DFT results

CLaRh (P42/mmc, tetragonal)
functional: r2SCAN
atomic volume: 19.0 Å^3/atom

CaZrSe2 (R-3m)
functional: r2SCAN
magnetic moment per atom: 0.00 Bohr magnetons per atom

O5Rb3Re (P-1, triclinic)
functional: r2SCAN0
static k value: 6.8

CrRu(BO3)2 (R-3), temperature: 300
functional: HSE06
remark: without scattering by spins
BTE-calculated κ_latt in the direction of easiest heat flow at 300 K (DFT-HSE06): 48.03 W/mK
direction-averaged LTC in the isotopically pure limit at 300 K (phonon BTE at the HSE06 level): 47.01 W/mK
BTE-calculated a-axis lattice thermal conductivity κL at T = 300 K at the HSE06 level: 48.03 W/mK
κL along b at 300 K (BTE, HSE06): 48.03 W/mK
c-axis κl at T = 300 K obtained by solving the BTE at the HSE06 level: 38.76 W/mK

(NO)F·3HF (Cc)
functional: r2SCAN+rVV10
ρ: 2.02 g cm⁻³
signed distance to the hull of all other phases (positive above): -31 meV per atom
atomization energy per atom: 3.34 eV per atom

primitive tetragonal B4Rh4Y
functional: r2SCAN
ΔEf: -0.64 eV per atom

half-Heusler AgMgSb, (1 0 0) slab
functional: r2SCAN
surface energy per unit area: 0.65 J m-2

Ge2HgO5 (Pbam, orthorhombic), wavelength: 355, thickness: 2000, diameter: 80, bias: 5, gap: HSE06, bands: semilocal
functional: AMSET (on r2SCAN's bands)
μe in the photodiode: 239.6 cm²/Vs
hole mobility in the photodiode: 3.7 cm²/Vs

normal spinel Al2MgO4
functional: HSE06
atomic volume: 9.4 Å^3/atom
expt.: volume 9.42 Å³/atom (diffraction)

O6Pt2Ti (P42/mnm, tetragonal)
functional: HSE06
magnetic moment per atom: 0.00 Bohr magnetons per atom

C2K2Pd (P-3m1, trigonal)
functional: r2SCAN
ΔEf: -0.06 eV per atom

As2In3P (Imm2, orthorhombic), wavelength: 850, thickness: 1500, diameter: 30, bias: 3, gap: HSE06, bands: hse06
functional: AMSET (on HSE06's bands)
μe in the photodiode: 6313.3 cm²/Vs
hole mobility in the photodiode: 224.5 cm²/Vs

GaSbTe (Pnma, orthorhombic)
functional: rev-vdW-DF2
calculated band gap Eg: 0.38 eV

AgAlMg2 (Fm-3m, cubic)
functional: r2SCAN
atomic volume: 18.5 Å^3/atom

Bi2O2S (Pnnm, orthorhombic), carriers: holes
functional: PBEsol, with the gap widened to HSE06's
ion-clamped dielectric constant (Eg increased to the HSE06 value): 9.1
total (electronic + ionic) dielectric constant with the gap shifted to that of HSE06: 153.1

Ca2FeH6Pd (P4/mmm, tetragonal)
functional: r2SCAN
ΔEf: -0.47 eV per atom

KCuTe2Se2 (P212121)
functional: HSE06
calculated band gap Eg: 1.42 eV

CGaNb2 MAX phase (P63/mmc, hexagonal), spin-orbit: if heavy
functional: r2SCAN
line resistivity at 8 nm linewidth and 300 K (square cross-section, r2SCAN with any spin-orbit coupling correction): 28.8 μΩ-cm

BeNiO2 (P3m1, trigonal), temperature: 300, grain: 20
functional: Boltzmann equation in the hybrid HSE06
phonon ⟨Γ/ω⟩ at 300 K (HSE06, BTE): 2.95 %
κC/(κP + κC) at 300 K (phonon BTE, HSE06): 2.19 %

FSi (P-3m1, trigonal)
functional: the Bethe-Salpeter equation for an X-ray absorption spectrum (on r2SCAN's bands)
σ_abs at the first F K-edge XAS peak (BSE): 0.54 Mb

B2LaRh2 (Fddd, orthorhombic)
functional: r2SCAN
shear modulus G: 50 GPa
modulus of elasticity in tension: 137 GPa

ordered Mg0.25Hg0.75S (I-42m, tetragonal)
functional: r2SCAN+rVV10
bulk elastic modulus: 61 GPa

3R-MoS2 (R3m)
functional: r2SCAN+rVV10
ΔEf: -0.99 eV per atom
expt.: MoS2 (molybdenite, C7, P63/mmc): formation enthalpy -276.1 kJ/mol, or -0.9539 eV/atom (298.15 K)

Be3Se4Zn (Pmn21, orthorhombic)
functional: a fit to the RPA's screening (on r2SCAN's bands)
inverse screening length μ: 1.26 Å⁻¹

Zn2O(TeO3) (P213)
functional: HSE06
atomic volume: 13.8 Å^3/atom

ordered Hg0.5Zn0.5S (I-42d, tetragonal)
functional: TASK
TASK-calculated energy separation between the lowest direct gap and the fundamental gap: 0.00 eV

C4OYZr4 (I4/m, tetragonal), spin-orbit: if heavy
functional: r2SCAN
ρph(300 K) along the best-conducting direction (r2SCAN, SOC-corrected where applicable): 15.88 μΩ-cm
ρ_max/ρ_min over directions (r2SCAN, SOC-corrected where applicable): 1.57
ρph(77 K) from Ziman's formula (r2SCAN, with any SOC correction): 1.29 μΩ-cm
temperature coefficient of the phonon-limited resistivity at 300 K: 0.491 % per K
r2SCAN Drude scattering time τ of electrons at 300 K, including any SOC correction: 15.4 fs
plasma frequency (r2SCAN, with any SOC correction): 3.89 eV

LiO3Sb (R3c, rhombohedral)
functional: r2SCAN
ΔEf: -1.83 eV per atom

AsCdSb (I212121, orthorhombic), (1 2 1) slab
functional: r2SCAN
surface energy per unit area: 0.45 J m-2

Li6Nb2O7 (P-1, triclinic)
functional: r2SCAN+rVV10
ΔEf: -2.47 eV per atom

L12 MnPd3 (Pm-3m, cubic)
functional: r2SCAN
ρ: 10.44 g cm⁻³
signed distance to the hull of all other phases (positive above): -1 meV per atom
atomization energy per atom: 4.24 eV per atom
D(EF): 0.79 per eV per atom

Al4Li5 (P-3m1, trigonal)
functional: r2SCAN, harmonic
r2SCAN frequency of the lowest optical mode at Γ (negative values denote imaginary frequencies): 119 cm^-1
maximum Γ-point phonon frequency ω_max (r²SCAN, no non-analytic term correction): 393 cm^-1
lowest wavenumber of the cell-doubling phonons calculated with r2SCAN (negative if imaginary): 74 cm^-1
phonon ω_min (r2SCAN, negative if imaginary, else 0): 0 cm^-1
highest phonon frequency calculated with r2SCAN: 401 cm^-1
average phonon frequency ⟨ω⟩ calculated with r2SCAN: 271 cm^-1